crystal & space group & system & theory & result & measured \\
\hline
Ca$_{2}$HfO$_{4}$ & Pbam, #55 & - & SCAN & average electron effective mass 0.66 m0 & - \\
Ga$_{2}$AlPAs$_{2}$ & Imm2, #44 & ε_[001] = +2.4%, uniaxial & GW (G0W0@PBE) & theoretical energy band gap 1.78 eV & - \\
Cu3Au-type Pt$_{3}$Cd & - & - & DFT-PBEsol & Voigt-Reuss-Hill Poisson ratio ν$_{VRH}$ 0.370; longitudinal wave speed c$_{L}$ in a polycrystal 4.113 km s⁻¹; transverse sound velocity v$_{t}$ of the polycrystalline aggregate 1.867 km s⁻¹; Debye temperature from elastic constants 249.9 K & - \\
Bi$_{2}$RuFeO$_{6}$ & R3, #146 & ε_[0001] = +1.6%, uniaxial & MACE-MPA-0 (machine-learned potential) & V/N 13.1 A^3/atom & - \\
YVO2Se2 & P-4m2 & - & DFT-PBE & electronic density of states near the Fermi level (within about 0.2 eV) 0.972 states/eV per atom & - \\
HfN (hafnium nitride) & P6$_{3}$/mmc, #194 & - & DFT-PBEsol & theoretical density 13.57 g/cm3; average nearest-neighbour interatomic distance 2.280 angstrom; cell length a 3.116 angstrom; c 5.600 angstrom; closest interatomic contact involving hafnium 2.280 angstrom & HfN (Fm-3m): density 14 g/cm³ (theoretical density) \\
Zn$_{3}$SSe$_{2}$ & Immm, #71 & - & DFT (r2SCAN) & V/N 18.0 A^3/atom & - \\
vacancy-ordered double perovskite Cs2TeCl6 & Fm-3m & +2% biaxial strain in the (001) plane & DFT (r2SCAN) & V/N 33.5 A^3/atom & unstrained Cs2TeCl6 (Fm-3m): volume 31.65 Å³/atom (diffraction) \\